DFT results

We ran PET-OMAD-S (machine-learned potential) on Bi2Sr2Ca (space group P-3m1) and found that its average volume per atom is 37.4 Å³/atom.

We ran PW91 on white tin (tin) (at 4 GPa) and found that its average volume per atom is 27.0 Å³/atom. When Sn (I41/amd) at ambient pressure is measured, the volume is 27.06 Å³/atom (298 K, diffraction).